First-principles data

DFT (LDA) predicts that TiNi2In in Fm-3m has a formation enthalpy of -0.4 eV atom⁻¹. When it is measured, the formation enthalpy is -114 kJ/mol, or -0.295 eV per atom (by high-temperature direct reaction calorimetry). OFR2 predicts that rhombohedral In$_3$RuMg$_2$ in R-3m, No. 166 has a formation enthalpy of 0.0 eV atom⁻¹.